First-principles data

formula; symmetry; system; theory; remark; result; measured
KHCl2; I4/mcm; -; LAK; -; me* 0.43 m0; -
rock salt CdS; #225; +0.5% strain applied along the [110] axis; PET-MAD-S 1.6+D3(BJ) (machine-learned potential); -; "strain energy Es 0.137 meV atom⁻¹; σ_uniaxial (tensile > 0) 0.466 GPa"; -
In3Ga5Se5S3; P3m1; +1.5% biaxial strain in the (0001) plane; r2SCAN+D3(BJ); -; "strain energy Es 3.893 meV atom⁻¹; ⟨σ∥⟩ (tension positive) 1.612 GPa"; -
LuSi2TaO8; #119; -; WC; -; calculated band gap 3.5 eV; -
RbGeP; #160; -; DFT-PBEsol; -; "elastic modulus C13 15.74 GPa; elastic modulus C33 75.52 GPa; elastic modulus C44 22.67 GPa; νH 0.224; polycrystalline longitudinal sound velocity 4.258 km/s; transverse wave speed cT in a polycrystalline solid 2.540 km/s"; -
BaCaGeS4; #11; -; r2SCAN+D3(BJ)-ATM; -; ΔHf -1.7 eV atom⁻¹; -
V2CPb; #194; -; DFT-PBEsol; -; ΔHf -0.3 eV atom⁻¹; -
BeZn2CdS4; #111; -; TASK; -; me* 0.28 m0; -
MgS; #136; (110) plane strained biaxially by -2%; PET-MAD-S 1.6+D3(BJ) (machine-learned potential); -; atomic volume 23 Å3/atom; unstrained MgS (Fm-3m): volume 17.61 Å³/atom (diffraction)
AgSbSe; #12; at the lattice parameters of AgSbTe; r2SCAN+D4+SOC; -; density of states N(E) averaged over approximately EF ± 0.2 eV 0.124 states/eV per atom; -
Zr2Pd2LiAg; #38; -; HISS; -; density of states N(E) averaged over approximately EF ± 0.4 eV 0.306 states/eV per atom; -
ScRhCd4; F-43m; -; PET-OMAD-S (machine-learned potential); -; bulk modulus 108 GPa; -
Mg2C3; #58; -; vdW-DF; -; atomic volume 13 Å3/atom; -
Li2HgSiSe2Te2; #42; -; DFT-PBEsol; -; calculated Eg (direct) 0.507 eV; -
MoP2; #36; under biaxial strain of +2% in the (100) plane, other dimensions fixed; r2SCAN+rVV10; -; "density of states N(E) averaged over approximately EF ± 0.2 eV 0.157 states/eV per atom; strain energy Es 16.39 meV atom⁻¹; ⟨σ∥⟩ (tension positive) 8.574 GPa"; -
zinc-blende ZnSe; F-43m; +1.5% uniaxial strain along [110]; DFT (r2SCAN); -; "ρ 5.243 g/cm^3; mean nearest-neighbour distance 2.454 Å; shortest Zn nearest-neighbour distance 2.454 Å; largest Zn–ligand distance in the first coordination shell 2.462 Å; mean ε_trans -0.446 %"; unstrained ZnSe (zincblende, F-43m): density 5.27 g/cm³
Zn4S3Te; #160; -3% strain applied along the [0001] axis; Stillinger-Weber (force field); -; "strain energy Es 6.537 meV atom⁻¹; σ_uniaxial (tensile > 0) -3.229 GPa"; -
MgCdZn2Se4; #121; -; DFT-PBEsol; without LO-TO splitting; maximum zone-center phonon frequency (no LO-TO splitting) 301 1/cm; -
SrSnO3; #74; shear strain of +2.25% between the [001] and [100] directions; DFT-PBEsol; without LO-TO splitting; maximum zone-center phonon frequency (no LO-TO splitting) 730 1/cm; -
PbHfO3; #161; -; DFT-PBEsol; -; "mean high-frequency relative permittivity 6.117; orientationally averaged refractive index in the long-wavelength limit 2.473; double refraction (ne − no) -0.044"; -
Zr2Zn2GaGe; #187; -; hybrid DFT (HSE06); -; bulk modulus 120 GPa; -
GeSi11C2; R3m; -2.4% uniaxial strain along [0001]; DFT (r2SCAN); without LO-TO splitting; maximum zone-center phonon frequency (no LO-TO splitting) 762 1/cm; -
La2PtSe; #123; -; MACE-MPA-0 (machine-learned potential); -; bulk modulus 65 GPa; -
TaNb3W2Mo2; #107; -; DFT-PBEsol; -; ΔHf -0.1 eV atom⁻¹; -